r2SCAN meta-GGA predicts that Ca2HfS4 (I4/mmm, #139) has a computed lowest direct band-gap energy E_dir of 1.008 eV. HSEsol gives LiZrSe2 (P-3m1, #164) (uniaxial strain ∥ [0001]: -1.5%) an electronic density of states near the Fermi level (within about 0.2 eV) of 0.341 states/eV per atom, a Fermi velocity averaged over the Fermi surface of 6.127 10⁵ m/s, a strain-induced change in total energy of 1.199 meV per atom and a longitudinal stress in uniaxial tension (+) or compression (−) of -1.394 GPa. DFT-LDA predicts that AlAsSiSe (P3m1, #156) (remark: doubtful) has an electron band mass of 0.46 m_0. HSE06+BSE predicts that Sr2In2O5 (C2/m) has a n_BSE(589 nm) of 2.170. r2SCAN meta-GGA gives Mo3In (Pm-3n, #223) (remark: without LO-TO splitting) a highest phonon wavenumber at q = 0 (without LO–TO splitting) of 240 1/cm. HISS+SOC predicts that SnSi3CGe3 (Pmm2) (remark: doubtful) has an electron band mass of 0.32 m_0. PET-OMat-S (machine-learned potential) gives Be2Hg5Te7 (R3m) a bulk modulus of 36 GPa. GGA-PBEsol predicts that Rb2NaZnF6 (Fm-3m) has a bulk modulus of 43 GPa. r2SCAN meta-GGA gives Rb2Pt (Fm-3m) a theoretical density of 4.989 g/cm3, an average nearest-neighbor distance of 3.407 angstrom, a cell length a of 7.869 angstrom and a mean bond length between the Rb site and its 4 nearest neighbours of 3.407 angstrom. GGA-PBEsol gives Li2MgZnAs2 (P-4m2) an electron band mass of 0.09 m_0. N12 predicts that BaCa2SrTaNbO9 (P3m1, #156) has an electron band mass of 0.95 m_0. GW (G₀W₀@HSE06) predicts that ordered In0.4Ga0.2Al0.4P (I-4m2, #119) has a computed lowest direct band-gap energy E_dir of 2.382 eV. LDA+SOC predicts that rock-salt InN (uniaxial strain ∥ [111]: +1%) has an electronic density of states near the Fermi level (within about 0.2 eV) of 0.051 states/eV per atom. GGA-PBEsol predicts that Sc2CuGa3 (P3m1, #156) has a bulk modulus of 96 GPa. r2SCAN meta-GGA gives ordered Zn0.5Cd0.5SnPAs (C2, #5) (uniaxial strain ∥ [001]: +1%) a volume per atom of 25.4 Å³ per atom. HSE06 hybrid DFT predicts that ordered Mg0.4Cd0.6S0.8Se0.2 (R3m, #160) (+0.75% isotropic strain within the (10-10) plane) has a cell length a of 4.120 angstrom, a cell length c of 51.09 angstrom, a theoretical density of 3.905 g/cm3, an average nearest-neighbor distance of 2.518 angstrom, a distance from sulfur to the closest atom in its first coordination shell of 2.459 angstrom and a maximum first-shell bond length around sulfur of 2.561 angstrom. HSE03 predicts that ZrTaAlC (Cm) has a volume per atom of 15.6 Å³ per atom. MACE-MPA-0 (machine-learned potential) gives ordered BaMgAl2.5Ga0.5 (C222, #21) a Hill-averaged shear modulus G_H of 25.00 GPa, a Young's modulus E in the Hill approximation of 62.16 GPa, an ω_max(Γ) of the simulation cell of 292.0 1/cm, an alloy formation enthalpy from the I-4m2 parent compounds BaMgGa3 and BaMgAl3 of 13.17 meV per atom, a ν_H of 0.243 and a polycrystalline longitudinal elastic wave velocity v_l of 4.598 km/s. vdW-DF3-opt1 predicts that MgZrRh (P4/nmm) has a volume per atom of 17.9 Å³ per atom. r2SCAN+D3(BJ)-ATM gives YTaN2O (Pmc2_1, #26) a computed band gap of 1.86 eV. In experiments on YTaN2O (alloy, Pnma), the band gap is 2.1 eV (diffuse reflectance). HSE06+D3(BJ) gives ordered LaInSe2.5S0.5 (Cm, #8) a volume per atom of 28.6 Å³ per atom. DFT-LDA gives Sc2ZrPdPt2 (C2/c) (+2% biaxial strain in the (001) plane, other dimensions held) an electronic density of states near the Fermi level (within about 0.4 eV) of 0.568 states/eV per atom. r2SCAN meta-GGA predicts that NbVWSi6 (Fmm2, #42) has a bulk resistivity at room temperature of 14.2 μΩ·cm. HSE06 hybrid DFT gives MgIr3 (Imm2) (at 12 GPa) a computed band gap of 0.00 eV. evGW@r2SCAN predicts that LiN3 (C2/m, #12) has a computed band gap of 7.96 eV. r2SCAN meta-GGA predicts that MgSc4Zr (P4/mmm, #123) has a bulk resistivity at room temperature of 79.9 μΩ·cm. r2SCAN meta-GGA predicts that ordered Ga0.5Al0.5P0.75Sb0.25 (R3m, #160) has an E_form of -0.45 eV/atom. GGA-PBEsol gives ordered Ba0.5Sr1.5Pd2Ag (C2, #5) a computed band gap of 0.00 eV. r2SCAN meta-GGA gives HfPdPtAu (F222, #22) an electronic density of states near the Fermi level (within about 0.4 eV) of 0.281 states/eV per atom, an ω_max(Γ) of the simulation cell of 181.0 1/cm and an alloy formation enthalpy from the I4/mmm parent compounds HfPd2Au and HfPt2Au of -11.00 meV per atom. r2SCANh gives HfSHBr (R3m, #160) a computed band gap of 3.11 eV. r2SCAN+D3(BJ) gives Zr2Sn2PtS10 (P-3m1) a computed band gap of 0.90 eV. GGA-PBEsol predicts that PdIn4Sb (C2/m, #12) (remark: without LO-TO splitting) has a highest phonon wavenumber at q = 0 (without LO–TO splitting) of 173 1/cm.